Formula, Symmetry, System, Method, Remark, Result, expt.
HfMo2O8, P-3m1, "sheet, 2 layers", LAK, -, mh* (harmonic average over directions) 4.790 mₑ, -
CoCu₃Al, I4mm, -, SevenNet-0 (machine-learned potential), doubtful: it relaxed to a cell whose proportions differ from the given one's by over 8%, single-crystal elastic constant C44 62.30 GPa; Hill-averaged Poisson ratio 0.368; longitudinal wave speed cL in a polycrystal 5.198 km/s; transverse elastic wave velocity in the polycrystal 2.376 km/s; elastic Debye temperature θD 347.2 K, -
AuCu₄Sn₃, Pmm2, "neutral tin antisite on the gold site (SnAu), 32-atom cell, μi = μi(pure element)", DFT-PBEsol, -, E_form -0.73 eV, -
ScZrPtPd, F4̄3m, -, PET-OMAD-S (machine-learned potential), -, lowest zone-centre optic mode frequency (negative when imaginary) 29.64 cm-1, -
ScCu₄P₂, R3̄m, "(112̄0) facet, 7.8 Å thick film", DFT (LDA), -, density of electronic states g(E) within roughly 0.2 eV on either side of the Fermi level 0.232 states/eV per atom, -
AlInGe₂O₇, Imma, -, hybrid DFT (HSE06), -, formation energy -1.89 eV/atom, -
Li₂SiO₃, Cmc2₁, "boron replacing silicon (BSi), 1 of 6 replaced", DFT (r2SCAN), -, net spin magnetization integrated over the cell 1 Bohr magnetons; max. atomic spin moment ms 0.408 Bohr magnetons, -
Ca₂PtPd, Fm3̄m, "(110) facet, 7.3 Å thick film", DFT (r2SCAN), doubtful, density of electronic states g(E) within roughly 0.2 eV on either side of the Fermi level 0.288 states/eV per atom, -
AsOF, Cc, "silicon replacing arsenic (SiAs), 1 of 12 replaced", DFT (r2SCAN), "doubtful: differences from other cells or methods may come from unequal k-meshes, smearings or other settings", max. atomic spin moment ms 0.102 Bohr magnetons, -
ZrV₂B₂, I4/mmm, "(100) facet, 6.8 Å thick film", DFT (r2SCAN), doubtful: it includes the strain energy of another functional's geometry, surface energy σ 3.19 J/m^2, -
FeCoNi₄S₈, I4̄m2, "neutral cobalt antisite on the nickel site (CoNi), 28-atom cell, μi = μi(pure element)", DFT (r2SCAN), -, E_form -0.12 eV, -
ZnMoO₄, P2/c, "arsenic replacing oxygen (AsO) (2-fold site), 1 of 16 replaced", BEEF-vdW, -, net spin magnetization integrated over the cell 1 Bohr magnetons; max. atomic spin moment ms 0.742 Bohr magnetons, -
K₄Li₃AgSe₄, I4̄2m, -, PET-MAD-S 1.6 (machine-learned potential), -, incompressibility 26 GPa, -
MoAs₂, C2/m, "silicon replacing molybdenum (SiMo), 1 of 12 replaced", hybrid DFT (HSE06), -, density of electronic states g(E) within roughly 0.4 eV on either side of the Fermi level 0.258 states/eV per atom, -
RhSb, Pnma, -, DFT-PBEsol, -, cell volume per atom 18.2 Å³ per atom, volume 18.23 Å³/atom (diffraction)
Ti₂V₂W₃, R3̄m, "neutral vanadium antisite on the tungsten site (8-fold site), supercell size: 28 atoms", DFT-PBEsol, -, density of electronic states g(E) within roughly 0.4 eV on either side of the Fermi level 1.359 states/eV per atom, -